{"compound": "trigonal Zr₅VC₆", "space_group": "No. 164", "method": "r²SCAN", "theoretical density [g/cm^3]": 6.488, "average nearest-neighbor distance ⟨dNN⟩ [Å]": 2.302, "cell parameter a [Å]": 3.276, "unit-cell edge length c [Å]": 15.95, "mean bond length between the Zr site and its 6 nearest neighbours [Å]": 2.335}
{"compound": "rhombohedral Mg₃AlGaO₆", "space_group": "No. 160", "method": "SOGGA", "remark": "doubtful", "hole effective mass mh* harmonically averaged over directions [m0]": 3.167}
{"compound": "monoclinic Fr₂Na₃Br₂Cl₃", "space_group": "No. 8", "method": "r²SCAN", "mean atomic volume [Å^3/atom]": 33.2}
{"compound": "alpha-lithium boron nitride", "method": "GGA-PBEsol", "mean atomic volume [Å^3/atom]": 9.2, "measured": "volume 9.45 Å³/atom (diffraction)"}
{"compound": "trigonal Sn₂TiS₂Se₄", "space_group": "No. 164", "method": "r2SCAN+D3(BJ)", "theoretical density [g/cm^3]": 5.127, "average nearest-neighbor distance ⟨dNN⟩ [Å]": 2.615, "cell parameter a [Å]": 3.701, "unit-cell edge length c [Å]": 18.17, "mean bond length between the Sn site and its 6 nearest neighbours [Å]": 2.677}
{"compound": "rhombohedral KB₂SbO₆", "space_group": "No. 148", "method": "r²SCAN", "conduction-band effective mass [m0]": 0.81}
{"compound": "moissanite-6H (silicon carbide)", "method": "r²SCAN", "lowest zone-center optical phonon frequency (negative if imaginary) [1/cm]": 147.0}
{"compound": "orthorhombic YHfZr₂", "space_group": "No. 65", "method": "optB86b-vdW", "heat of formation [eV atom⁻¹]": 0.13}
{"compound": "LaAu2Cu2", "space_group": "I4/mmm", "method": "PET-OMat-S (machine-learned potential)", "C11 [GPa]": 94.37, "C12 [GPa]": 83.06, "C13 [GPa]": 85.86, "C33 [GPa]": 120.2, "C44 [GPa]": -4.69}
{"compound": "tetragonal CdSn₃Se₄", "space_group": "No. 123", "system": "applied [100]–[001] shear of +4.5%", "method": "r²SCAN", "lowest zone-center optical phonon frequency (negative if imaginary) [1/cm]": -48.36}
{"compound": "CrB-type tantalum monoboride", "system": "+1.6% equibiaxial strain in (001), other strain components zero", "method": "HSEsol", "N(E) within ~0.2 eV of EF [states/eV per atom]": 0.193, "average vF [10⁵ m/s]": 7.152, "strain energy [meV/atom]": 12.95, "average in-plane stress (tensile positive) [GPa]": 11.28}
{"compound": "SrIn2P2", "space_group": "R-3m", "method": "r²SCAN", "C13 [GPa]": 30.57, "C33 [GPa]": 109.1, "C44 [GPa]": 35.04, "ν (Hill average)": 0.230, "polycrystalline longitudinal sound velocity [km/s]": 4.736, "polycrystalline transverse sound velocity [km/s]": 2.803}
{"compound": "cubic LaYAuPd", "space_group": "No. 216", "method": "PET-OMat-S (machine-learned potential)", "mean atomic volume [Å^3/atom]": 24.4}
{"compound": "CsKCd2Cl4Br2", "space_group": "I4/mmm", "method": "PET-OMat-S (machine-learned potential)", "remark": "doubtful: the cell and its end members may not have kept one structure", "alloy formation enthalpy from the P4/mmm parent compounds CsCdCl₂Br and KCdCl₂Br [meV/atom]": 1.127}
{"compound": "hexagonal InScAu₂Si₂", "space_group": "No. 187", "method": "GGA-PBEsol", "C33 [GPa]": 145.6, "C44 [GPa]": 40.65, "ν (Hill average)": 0.302, "polycrystalline longitudinal sound velocity [km/s]": 4.300, "polycrystalline transverse sound velocity [km/s]": 2.292, "elastic Debye temperature θD [K]": 291.3}
{"compound": "trigonal ZrHf₃Al₂C₂", "space_group": "No. 156", "method": "GGA-PBEsol", "remark": "without LO-TO splitting", "highest-frequency Γ mode without LO–TO splitting [1/cm]": 607}